DFT results

| Compound | Symmetry | Case | Theory | Remark | Result | observed |
|---|---|---|---|---|---|---|
| MgPbI$_4$ | P$\bar{3}$m1 | neutral I vacancy (next to 3 Pb), calculated in a cell of 24 atoms | PBE+D3(BJ) | - | avg. 1NN radial relaxation around the defect (+ outward, − inward) -0.225 Å; max. displacement of host atoms 0.306 Å | - |
| BaHgO$_2$ | R$\bar{3}$m | - | DFT-PBEsol | - | lattice parameter a 4.096 Å; unit-cell parameter c 19.21 Å | a = 4.099, c = 19.355 Å (powder, diffraction) |
| ordered Sn$_{0.25}$Si$_{0.25}$Ge$_{0.5}$ | Pmm2 | neutral Ge vacancy (next to 2 Ge and 2 Sn), calculated in a cell of 32 atoms | DFT-PBE | - | calculated E$_{LUMO}$ − E$_{HOMO}$ 0.000 eV | - |
| C54 titanium digermanide | Fddd | (010) face, 6.5 Å thick film | DFT-PBE | - | average nearest-neighbor distance ⟨d$_{NN}$⟩ 2.622 Å; slab thickness between the outermost nuclei 5.505 Å; minimum interatomic distance 2.557 Å | - |
| calcium carbide (CaC$_2$) | Cmcm | (001) face, 7.1 Å thick film | DFT (LDA) | - | vacuum work function 2.51 eV | - |
| TiNb3Al2C2 | P3m1 | P substituting for C (next to 6 Nb), 1 in 8 | DFT-r2SCAN | - | DOS near E$_F$ (about ±0.4 eV) 0.389 states/eV per atom | - |
| SnPbTe2 | P4/nmm | neutral Pb-on-Te antisite (next to 5 Pb and 1 Sn), 32-atom cell, from the pure elements | DFT-PBE | doubtful: it includes the strain energy of another functional's geometry | ΔE$_f$ 2.01 eV | - |
| RhAsI | P3m1 | - | PBE+D3(BJ) | - | DOS near E$_F$ (about ±0.4 eV) 0.449 states/eV per atom | - |
| ordered Nb$_{0.5}$Ta$_{0.5}$O$_2$ | Cm | nanosheet, 1 ML | DFT (LDA) | - | DOS near E$_F$ (about ±0.2 eV) 0.515 states/eV per atom | - |
| zinc silicon nitride (ZnSiN$_2$) | R3m | (11$\bar{2}$0) face, 9.3 Å thick film | PW91 | - | ionisation energy 5.30 eV | - |
| CuAl4 | I4/m | (001) surface, 3.9 Å film | MACE-MPA-0 (machine-learned potential) | - | γ$_{surf}$ 0.86 J/m² | - |
| BiSb3SeSTe4 | No. 8 | - | PBE+D3(BJ) | - | alloy formation enthalpy from the P1 parent compounds BiSb$_3$Se$_2$Te$_4$ and BiSb$_3$S$_2$Te$_4$ 3.824 meV atom⁻¹ | - |
| hexagonal GST | P$\bar{3}$m1 | neutral Sb vacancy, calculated in a cell of 36 atoms | rVV10 | - | avg. 1NN radial relaxation around the defect (+ outward, − inward) -0.037 Å; max. displacement of host atoms 0.279 Å | - |
| K2SeS2 | Cmc21 | - | DFT-PBEsol | - | density ρ 2.770 g cm⁻³; average nearest-neighbor distance ⟨d$_{NN}$⟩ 2.633 Å; lattice parameter a 7.230 Å; lattice parameter b 10.05 Å; unit-cell parameter c 7.301 Å; average distance between each S atom and its closest neighbour 2.258 Å | - |
| SnSSe | P3m1 | nanosheet, number of layers: 5 | PBE+D3(BJ) | - | directional harmonic mean hole mass ⟨1/m$_h$*⟩⁻¹ 0.437 mₑ | - |
| Ag$_3$NbTe$_3$S | R3m | - | DFT-PBEsol | - | v$_t$ (polycrystal) 1.527 km/s; θ$_D$ from elastic constants 163.9 K | - |